DFT results

1. Co$_2$NiSi$_6$ (Cmmm, no. 65): r2SCAN meta-GGA density of states within about 0.4 eV of the Fermi energy 0.252 states/eV per atom
2. Cd$_2$ZnS$_2$Se (Imm2, no. 44), -0.8% isotropic strain within the (010) plane: Stillinger-Weber (force field) average volume per atom 23.8 A^3/atom
3. AgLaW$_2$Se$_8$ (I$\bar{4}$, no. 82): PET-OMat-S (machine-learned potential) average volume per atom 27.7 A^3/atom
4. InSc$_2$BN$_4$ (Cm, no. 8), +1.5% isotropic strain within the (010) plane: DFT (PBEsol) average volume per atom 12.5 A^3/atom
5. TiOF2 (P4/mmm), at 1.5 GPa: DFT (PBEsol) (remark: doubtful) effective mass of electrons 1.25 m0
6. BiSb$_3$Se$_2$Te$_4$, two-dimensional crystal, ΔL/L$_0$ = +1.6% along the in-plane direction orthogonal to a shortest lattice vector, other dimensions clamped: r2SCAN+rVV10 valence band maximum below the vacuum level 5.16 eV
7. platinum(IV) sulfide (PtS$_2$) (P$\bar{3}$m1, no. 164), +1% isotropic strain within the (0001) plane: GFN1-xTB (tight binding) average volume per atom 16.3 A^3/atom [experiment: unstrained PtS2 (P-3m1): volume = 18.26 Å³/atom (diffraction)]
8. InAlO$_3$ (R3c, no. 161), +1.5% strain along [1$\bar{1}$00], no Poisson relaxation: DFT (PBEsol) total energy per atom referenced to zero strain 2.383 meV/atom, uniaxial stress (tension positive) 5.399 GPa
9. HfZr2TaMo2 (Imm2), +3% biaxial strain in the (001) plane: SevenNet-l3i5 (machine-learned potential) average volume per atom 20.0 A^3/atom
10. beta-quartz germanium oxide: DFT (PBEsol) (remark: without LO-TO splitting) highest optical phonon frequency at Γ 1005 cm^-1 [experiment: GeO2 (rutile-type, P42/mnm): highest zone-centre phonon = 873 cm⁻¹ (300 K, micro-Raman spectroscopy)]
11. Ti$_2$NbAl$_5$ (Pmm2, no. 25): DFT (PBE) density of states within about 0.2 eV of the Fermi energy 0.500 states/eV per atom
12. yavapaiite-type BaMoP$_2$O$_8$, -0.8% isotropic strain within the (001) plane: r2SCAN+rVV10 net spin moment 0.17 μB per atom
13. CdZn$_2$S$_3$ (P3m1, no. 156): HSE06@PBE calculated band gap 2.66 eV
14. PVSe4 (P-6m2): optB88-vdW net spin moment 0.16 μB per atom
15. fluorite-type cobalt disilicide (Fm$\bar{3}$m, no. 225), +1.5% isotropic strain within the (001) plane: DFT (PBEsol) average volume per atom 12.8 A^3/atom [experiment: unstrained CoSi2 (Fm-3m): volume = 12.87 Å³/atom (diffraction)]
16. CuPt-ordered InGaAs2 (R3m), at 1 GPa: PET-OMat-S (machine-learned potential) average volume per atom 26.3 A^3/atom
17. YSb$_3$Te$_6$, two-dimensional crystal, with the lattice vectors of BiSb$_3$Te$_6$: HSE06 hybrid DFT calculated smallest direct gap 1.530 eV
18. Gd$_2$Pt$_7$SiP$_3$ (I$\bar{4}$m2, no. 119): PBE+U average volume per atom 17.2 A^3/atom
19. AlBN$_2$ (P$\bar{3}$m1, no. 164): DFT-LDA calculated smallest direct gap 1.961 eV
20. BaSrZr2O6 (P4/mmm), +2.4% biaxial strain in the (001) plane: DFT-LDA (remark: doubtful) hole conductivity effective mass (directional harmonic mean) 1.264 m0
21. B$_2$NP (P3m1, no. 156), P = 2 GPa: DFT-LDA density of states within about 0.4 eV of the Fermi energy 0.224 states/eV per atom
22. ordered AlP$_{0.8}$As$_{0.2}$ (Imm2, no. 44): GFN1-xTB (tight binding) G$_{VRH}$ 36.49 GPa, Hill-averaged Young's modulus 93.15 GPa, ν$_{VRH}$ 0.276, empirically estimated Vickers hardness 5.511 GPa, speed of sound (longitudinal, polycrystalline) 6.760 km s⁻¹, S-wave velocity of the polycrystalline material 3.759 km s⁻¹
23. PtNiCu$_2$ (C2/m, no. 12): DFT (PBE) (remark: doubtful: it includes the strain energy of another functional's geometry) formation energy from the elements -0.08 eV per atom
24. lanthanum(III) oxide (La$_2$O$_3$) (P6/mmm, no. 191), initialized in the P$\bar{6}$2m phase: DFT (PBE) total (electronic + ionic) dielectric constant 22.5 [experiment: La2O3 (P-3m1): static permittivity = 30 (approximate)]
25. antifluorite dimagnesium stannide (Fm$\bar{3}$m, no. 225), sheared by +4.5% between the [001] and [110] axes: PET-OMAD-S (machine-learned potential) total energy per atom referenced to zero strain 4.025 meV/atom, shear stress τ 1.123 GPa
26. ordered Sn$_{1.5}$Ge$_{0.5}$C (Imm2, no. 44): PET-MAD-S 1.6 (machine-learned potential) (remark: without LO-TO splitting) highest optical phonon frequency at Γ 653 cm^-1
27. MgZnGe$_2$O$_6$ (R3, no. 146): DFT-LDA formation energy from the elements -2.26 eV per atom
28. PtAgCu2 (P2): EAM (force field) G$_{VRH}$ 44.89 GPa, Hill-averaged Young's modulus 121.0 GPa, ν$_{VRH}$ 0.348, speed of sound (longitudinal, polycrystalline) 3.834 km s⁻¹, S-wave velocity of the polycrystalline material 1.852 km s⁻¹, θ$_D$ from elastic constants 259.4 K
29. ordered W$_{0.5}$Mo$_{0.5}$S$_2$ (R3m, no. 160), +1% strain applied along the [11$\bar{2}$0] axis: PBE+D3(BJ) unit-cell parameter a 3.157 Å, unit cell dimension c 36.00 Å, mass density 6.502 g/cc, ⟨d$_{NN}$⟩ 2.400 Å, shortest S–X distance (X in the first shell) 2.396 Å, longest center-to-vertex distance in the S coordination polyhedron 2.413 Å
30. rhombohedral LaAlO3 (R-3c), +3% biaxial strain in the (11-20) plane: DFT (PBEsol) unit-cell parameter a 5.449 Å, unit cell dimension c 13.44 Å, mass density 6.324 g/cc, ⟨d$_{NN}$⟩ 2.037 Å, shortest Al–X distance (X in the first shell) 1.907 Å, longest center-to-vertex distance in the Al coordination polyhedron 1.946 Å [experiment: unstrained LaAlO3 (R-3c): a = 5.36, c = 13.086 Å (diffraction); unstrained LaAlO3 (pseudocubic perovskite, R-3c): density = 6.51 g/cm³ (single crystal, 298 K)]
31. NiAs-type titanium(II) sulfide, -1.5% strain applied along the [11$\bar{2}$0] axis: DFT (PBEsol) calculated band gap 0.00 eV
32. ordered Mg$_{0.2}$Zn$_{0.8}$S (R3m, no. 160), +3% isotropic strain within the (0001) plane: DFT (PBE) (remark: without LO-TO splitting) highest optical phonon frequency at Γ 366 cm^-1